Crystal	Space group	Theory	Remark	Result	experiment
AgAu₅	R32	MACE-MPA-0 (machine-learned potential)	-	atomic volume 18.1 Å³ per atom	-
LaB₆	Pm3̄m	LDA	-	density of states N(E) averaged over approximately EF ± 0.2 eV 0.135 states/eV per atom	-
diamond cubic Si	Fd-3m	r²SCAN+rVV10	-	atomic volume 20.0 Å³ per atom	volume = 20.02 Å³/atom (diffraction)
Ta2Mo2CN	I-4m2	PBEsol	without LO-TO splitting	highest Γ-point phonon frequency 684 1/cm	-